Calculated properties

PET-MAD-S 1.6 (machine-learned potential) predicts that PtGe4 in P4/nbm has a cell volume per atom of 18 Å³ per atom. GFN1-xTB (tight binding) gives InGa2Al3As2P4 in Cm, #8 a cell volume per atom of 23 Å³ per atom. r2SCAN+rVV10 gives PbHg2Sn2S5 in I4/mmm, #139 (remark: doubtful: the cell's symmetry or starting geometry may have kept it from a lower structure) a cell volume per atom of 23 Å³ per atom. r²SCAN gives Pt3PdSi4 in P21/m, #11 a cell volume per atom of 15 Å³ per atom. rev-vdW-DF2 predicts that ordered PtS0.5Se1.5 in Pm, #6 has a cell volume per atom of 20 Å³ per atom. PBEsol predicts that In8SbP3As4 in R3m has a cell volume per atom of 28 Å³ per atom. PBEsol gives SiC7 in P-43m a cell volume per atom of 7 Å³ per atom. LDA gives Co4HfZrSiGe3 in Amm2 a cell volume per atom of 14 Å³ per atom. PET-OMAD-S (machine-learned potential) predicts that Zr2Au in I4/mmm, #139 has a cell volume per atom of 20 Å³ per atom. When it is measured, the volume is 20.52 Å³/atom (diffraction). PBEsol predicts that TaWMo in Fmm2, #42 has a cell volume per atom of 16 Å³ per atom. PET-OMAD-S (machine-learned potential) gives alpha-titanium in P63/mmc, #194 a cell volume per atom of 17 Å³ per atom. As measured, it has a volume of 17.66 Å³/atom (diffraction). PET-MAD-S 1.6 (machine-learned potential) predicts that CaF2 in Fm-3m has a cell volume per atom of 14 Å³ per atom. When it is measured, the volume is 13.59 Å³/atom (diffraction). LDA predicts that ordered SnS1.5Se0.5 in P1, #1 (remark: doubtful: it relaxed to a cell whose proportions differ from the given one's by over 8%) has a cell volume per atom of 26 Å³ per atom. MACE-MPA-0+D3(BJ) (machine-learned potential) gives SnSSe in P21/m, #11 a cell volume per atom of 24 Å³ per atom. PBE predicts that ordered Al0.25In0.75 in I4/mmm, #139 has a cell volume per atom of 25 Å³ per atom. PBEsol gives ordered Pt2Si0.25Ge0.75 in I4/mmm, #139 a cell volume per atom of 16 Å³ per atom.